Simulation summary

| crystal | symmetry | case | observed | theory | remark | atomic volume [Å3/atom] |
|---|---|---|---|---|---|---|
| Al5Zn2Cu3 | Cm | +2.4% [001] uniaxial strain | - | PET-OMAD-S (machine-learned potential) | - | 14.6 |
| t-Te | - | (10-10) plane strained biaxially by +0.5% | unstrained Te (P3121): volume = 34.00 Å³/atom (diffraction) | SevenNet-0+D3(BJ) (machine-learned potential) | doubtful | 31.0 |
| SnZnCu2O4 | P4mm | - | - | r2SCAN+D3(BJ) | - | 14.1 |
| Nb3W2 | Fmmm | - | - | DFT-PBEsol | - | 16.6 |
| WZ AlAs | - | - | AlAs (F-43m): volume = 22.67 Å³/atom (diffraction) | SevenNet-l3i5+D3(BJ) (machine-learned potential) | - | 22.8 |
| Cd2Na5As3 | I4/mmm | - | - | DFT (LDA) | - | 22.3 |
| B2 CdSc | - | - | - | SevenNet-l3i5 (machine-learned potential) | - | 22.3 |
| TiHf2CN2 | P3m1 | (11-20) plane strained biaxially by +0.5% | - | DFT-PBE | - | 11.4 |
| Ta3HfC4 | Pm-3m | (111) plane strained biaxially by +3% | - | DFT-r2SCAN | - | 11.9 |
| Pb2MgS2Se | P-3m1 | +3% biaxial strain in the (0001) plane | - | DFT-PBEsol | - | 24.4 |
| NaLiMg2F6 | Amm2 | -1% biaxial strain in the (100) plane | - | DFT-PBEsol | - | 10.3 |
| Ti5HfCN5 | Cm | - | - | GFN1-xTB (tight binding) | - | 9.5 |